First-principles data

With r2SCAN+rVV10, we obtain for CrHfTiO7 (space group P-1) a mass per unit volume of 5.26 g/cm³, an energy above the convex hull of competing phases of 79 meV per atom and an atomization energy per atom of 6.30 eV per atom.
Calculations on MgHg₂Se₃ (space group Imm2, #44) with hybrid DFT (HSE06) yield a computed band gap of 0.97 eV.
Calculations on the NbMoFeRu₃ZnSn(100) surface (space group P4/nmm, #129) with DFT (PBEsol) yield a γ_surf of 2.24 J m⁻².
With r2SCAN+rVV10, we obtain for PdScTe₃ (space group C2/m, #12) a mass per unit volume of 6.80 g/cm³, an energy above the convex hull of competing phases of 70 meV per atom, an atomization energy per atom of 4.06 eV per atom and a total DOS at the Fermi energy of 0.42 per eV per atom.
Calculations on the (001) surface of CuV4O10 (space group C2/m) with DFT (r2SCAN) yield a work function Φ of 5.19 eV.
With DFT (PBEsol), we obtain for Y₆Co₁₃Cu₅ (space group R3̄m, #166) (remark: the magnetic order is undecided) a magnetization M of 0.52 μ_B/atom.
Calculations on La₂AlO₄ (space group I4/mmm, #139) with DFT (r2SCAN) yield a magnetization M of 0.00 μ_B/atom.
Calculations on Mn₂TeCl₂ (space group P6₃/mmc, #194) with r2SCAN+rVV10 yield a maximum magnetic moment on an individual atom of 4.33 Bohr magnetons, a net magnetization of 0.00 T and an E(lowest non-FM order) − E(FM) of -101.6 meV per magnetic atom.
Calculations on Cr₂GeO₅ (space group P1̄, #2) with r2SCAN+U+rVV10 yield a magnetization M of 0.00 μ_B/atom.
In the lab, MnO2 (rutile, P42/mnm) shows an ordered moment of 2.34 μB (for Mn, neutron scattering). Calculations on MnO₂ (space group I4₁/amd, #141) with r2SCAN+U yield a maximum magnetic moment on an individual atom of 2.54 Bohr magnetons, a net magnetization of 0.00 T and an E(lowest non-FM order) − E(FM) of -27 meV per magnetic atom.
Calculations on In₂HfGeTe₆ (space group P3, #143) with r2SCAN+rVV10 yield a mass per unit volume of 6.39 g/cm³, an energy above the convex hull of competing phases of 22 meV per atom and an atomization energy per atom of 3.61 eV per atom.
Calculations on YCo3Cu2 (space group P6/mmm) with DFT (r2SCAN) yield a cell volume per atom of 14.1 Å3/atom.